r2SCAN gives ordered TiSi0.75Ge0.25 (Pmmm) a DOS within ~0.4 eV of EF of 0.567 states/eV per atom.
PBE predicts that ScCu2InO4 (P2/m) (+1% biaxial strain in the (001) plane, other dimensions held) has a strain energy per atom of 1.777 meV atom⁻¹ and an avg. in-plane stress (+ = tension) of 2.329 GPa.
optB86b-vdW gives rock-salt indium mononitride (at the lattice parameters of ScN) a bulk modulus of 292 GPa. As measured, InN (rock-salt, Fm-3m) has a bulk modulus of 163 GPa (high-pressure phase, zero-pressure value, energy-dispersive XRD).
PBEsol gives Ga3AlN4 (P3m1) (+2% biaxial strain in the (0001) plane) (remark: without LO-TO splitting) a highest optical phonon frequency at Γ of 740 1/cm.
PBEsol predicts that ordered Si0.5Ge0.5 (Iba2) ((001) biaxial strain, ε∥ = +3.6%, ε⊥ = 0) has a DOS within ~0.2 eV of EF of 0.139 states/eV per atom, a strain energy per atom of 26.85 meV atom⁻¹ and an avg. in-plane stress (+ = tension) of 5.811 GPa.
PBE predicts that an isolated sheet of TaReS4 has an EA of 4.45 eV.
SevenNet-0 (machine-learned potential) predicts that NaAgS (Pnma) has an average volume per atom of 23.8 Å3/atom.
PBE+D3 gives BeSiCO (Amm2) a direction-averaged hole mass mh (harmonic mean) of 0.823 m_e.
PBE gives Ta2W2Mo (I4mm) (+3% biaxial strain in the (001) plane) a strain energy per atom of 40.15 meV atom⁻¹ and an avg. in-plane stress (+ = tension) of 12.28 GPa.
PET-OMat-S+D3(BJ) (machine-learned potential) gives hafnium(IV) oxide (HfO2) (P4_2/nmc) (remark: without LO-TO splitting) a highest optical phonon frequency at Γ of 670 1/cm. In the lab, HfO2 (P21/c) shows a highest zone-centre phonon of 773 cm⁻¹ (Raman scattering).
PBE+D2 gives corundum-type In2O3 (R-3c) a computed bandgap of 0.95 eV. In experiments on it, the optical gap is 3.7 eV (corundum (α)).
LAK predicts that KSb2 (Fd-3m) (remark: doubtful) has a heat of formation of -0.22 eV per atom.
WC gives LaY2ScO6 (P3m1) (remark: doubtful) a direction-averaged hole mass mh (harmonic mean) of 1.341 m_e.
PBE predicts that an isolated sheet of ZnSc2S4 (at the lattice parameters of ZnAl2S4) has a computed bandgap of 0.00 eV.
PBE predicts that an isolated sheet of ordered Zr0.5Ti0.5S3 (ε_biax = +3% in plane) has a computed smallest valence-to-conduction band gap at the same k-point of 0.752 eV.
LDA predicts that SiCN2H5BrCl2 (Pmm2) (pressurized to 1.5 GPa) has an effective mass of electrons of 0.26 m_e.
r2SCAN gives orthorhombic distrontium silicide (under biaxial strain of +1.5% in the (010) plane) a computed smallest valence-to-conduction band gap at the same k-point of 0.570 eV.
r2SCAN gives CdPbS2 (P-4m2) (remark: without LO-TO splitting) a highest optical phonon frequency at Γ of 262 1/cm.
PBEsol gives Y3Si6N11 (P4bm) (-0.75% biaxial strain in the (110) plane) an average volume per atom of 11.7 Å3/atom.
PET-OMat-S (machine-learned potential) predicts that KMnAs (P4/nmm) has an average volume per atom of 26.4 Å3/atom.
PBEsol predicts that hexagonal PtPb (remark: without LO-TO splitting) has a highest optical phonon frequency at Γ of 169 1/cm.
MACE-MPA-0 (machine-learned potential) predicts that RbScCuN2 (P-4m2) has an average volume per atom of 19.3 Å3/atom.
LDA predicts that Mn2PdSSe2 (P3m1) has a magnetic moment per atom of 1.30 Bohr magnetons per atom.
MACE-MPA-0 (machine-learned potential) gives Ga5SbP2As4 (R3) an average volume per atom of 23.8 Å3/atom.
r2SCAN predicts that MnP-type PtGe (Pnma) (-0.8% biaxial strain in the (001) plane) has a DOS within ~0.2 eV of EF of 0.245 states/eV per atom, a strain energy per atom of 1.756 meV atom⁻¹ and an avg. in-plane stress (+ = tension) of -1.959 GPa.
BLYP gives LiMgP (P4/nmm) (remark: without LO-TO splitting) a highest optical phonon frequency at Γ of 378 1/cm.
PBEsol gives LaLuO3 (P21/m) (+2% biaxial strain in the (001) plane, other dimensions held) (remark: doubtful) a direction-averaged hole mass mh (harmonic mean) of 2.696 m_e and a strain energy per atom of 8.211 meV atom⁻¹.
PBE gives Ta3Ni2Si (Fd-3m) (pressurized to 5 GPa) a computed bandgap of 0.00 eV.
PBEsol predicts that Nb3WO8 (P2/m) (-1% uniaxial strain along [010]) has a longest O–neighbour distance in the first coordination sphere of 2.073 Å and a ⟨ε⊥⟩ of 0.275 %.
r2SCAN predicts that YGa4N5 (C2/m) has an average volume per atom of 10.6 Å3/atom.
PBE gives Heusler LuCu2In (Fm-3m) a DOS within ~0.2 eV of EF of 0.352 states/eV per atom and a mean Fermi speed of 7.006 10⁵ m/s.
PBE predicts that Hf2TiMoSi4 (Pm) (+2% biaxial strain in the (001) plane, other dimensions held) has a computed bandgap of 0.00 eV.